Simulation summary

With PET-OMat-S (machine-learned potential), we obtain for HfCrSb2 (P-3m1) a volume of 23 Å³ per atom.
With rev-vdW-DF2, we obtain for a 2D sheet of WMoS$_{4}$ (+3% biaxial strain in its plane) an electron affinity of 4.7 eV.
With PBE+D3(BJ), we obtain for Sn$_{4}$Se$_{3}$S$_{5}$ (Cm) (+1.5% biaxial strain in the (001) plane) a hole mass (harmonic mean over directions) of 0.535 m_e, an energy relative to the unstrained cell of 4.120 meV/atom and a mean in-plane stress, positive in tension of 1.842 GPa.
With PBE+D3(BJ), we obtain for WMo$_{2}$S$_{6}$ (P3m1) (+2% uniaxial strain along [11-20]) a volume of 17 Å³ per atom.
With GGA-PBEsol, we obtain for RhPt (P4/mmm) (-1.6% biaxial strain in the (110) plane) a calculated band gap of 0.0 eV.
Calculations on a 2D sheet of MnBi$_{2}$Te$_{4}$ (+2% biaxial strain in its plane) with GGA-PBEsol yield a largest spin moment on one atom of 4.373 μB.
With PBE+D3(BJ), we obtain for HfZrCl$_{6}$ (P312) (at 4.5 GPa) a change in volume of -11.68 %.
With DFT-LDA, we obtain for Hf2TiSiO8 (I-4m2) (+1% biaxial strain in the (001) plane) a mean electron mass of 1.63 electron masses.
With BLYP, we obtain for Sr$_{2}$GaSbO$_{6}$ (P4/mbm) (remark: doubtful: it includes the strain energy of another functional's geometry) an energy relative to the I4/m order of 13.25 meV/atom.
Calculations on C14 Laves phase TiFe$_{2}$ (+1.2% uniaxial strain along [0001]) with EAM (force field) yield a volume of 13 Å³ per atom. Experiment gives unstrained TiFe2 (P63/mmc) a volume of 13.00 Å³/atom (diffraction).
Calculations on SnZn2SeTe2 (P-3m1) with PET-OMat-S (machine-learned potential) yield an energy of formation of -0.3 eV per atom.
With GGA-PBE, we obtain for Cd$_{2}$SnGeO$_{6}$ (R3) (+1.6% biaxial strain in the (0001) plane) a mean in-plane stress, positive in tension of 4.709 GPa.
Calculations on In$_{5}$P$_{3}$Sb$_{2}$ (Cm) with GGA-PBEsol yield a calculated band gap of 0.0 eV.
Calculations on Ti$_{3}$VO$_{6}$ (R3) (+2.25% uniaxial strain along [11-20]) with GGA-PBEsol yield a lattice constant a of 4.998 Å, a lattice constant c of 13.86 Å, a density of 4.757 g/cm³, a mean distance to the nearest neighbour of 1.979 Å, a shortest distance from V to its first shell of neighbours of 2.020 Å and a longest distance from V to its first shell of neighbours of 2.044 Å.
Calculations on GeSi9 (Cm) (at 6 GPa) with DFT-LDA (remark: doubtful) yield a mean electron mass of 0.25 electron masses.
Calculations on Ti$_{2}$SnSiO$_{8}$ (Pmmm) with rigid-ion Morse (force field) yield a volume of 10 Å³ per atom.
Calculations on cubic K$_{2}$SnBr$_{6}$ (Fm$\bar{3}$m) (-1% biaxial strain in the (110) plane) with RPBE yield a calculated band gap of 1.1 eV.
Calculations on Ti$_{3}$TaAl$_{8}$ (Imm2) (+2% biaxial strain in the (010) plane) with GGA-PBEsol yield a lattice constant a of 4.008 Å, a lattice constant b of 3.888 Å, a lattice constant c of 24.68 Å, a density of 4.667 g/cm³, a mean distance to the nearest neighbour of 2.731 Å and a shortest distance from Ta to its first shell of neighbours of 2.737 Å.
Calculations on Hf$_{2}$ZrGeO$_{8}$ (I$\bar{4}$2m) with GGA-PBEsol yield a volume of 11 Å³ per atom.
Calculations on La$_{4}$Y$_{2}$O$_{9}$ (C2/m) (-0.75% biaxial strain in the (100) plane) with r2SCAN meta-GGA yield a lattice constant a of 13.81 Å, a lattice constant b of 3.820 Å, a lattice constant c of 8.908 Å, a density of 6.351 g/cm³, a mean distance to the nearest neighbour of 2.328 Å and a shortest distance from La to its first shell of neighbours of 2.334 Å.
With GGA-PBE, we obtain for SiIn (I$\bar{4}$m2) a density of states within about 0.2 eV of the Fermi level of 0.483 states/eV per atom and a mean Fermi velocity of 10.29 10⁵ m/s.
With GGA-PBE, we obtain for Li$_{4}$SrSe$_{2}$I$_{2}$ (P4/mmm) (-2% uniaxial strain along [110]) a hole mass (harmonic mean over directions) of 0.695 m_e.
With PET-MAD-S 1.6 (machine-learned potential), we obtain for a 2D sheet of ZrS$_{2}$ (+1.5% uniaxial strain along a shortest lattice vector, other dimensions held) (remark: without LO-TO splitting) a top optical phonon of 332 cm⁻¹.
With r2SCAN meta-GGA, we obtain for ThGa (Pnma) a lattice constant a of 16.42 Å, a lattice constant b of 4.126 Å, a lattice constant c of 6.073 Å, a density of 9.743 g/cm³, a mean distance to the nearest neighbour of 2.875 Å and a shortest distance from Th to its first shell of neighbours of 3.124 Å. When it is measured, a = 16.346, b = 4.136, c = 6.053 Å (diffraction, on the paper's own axes).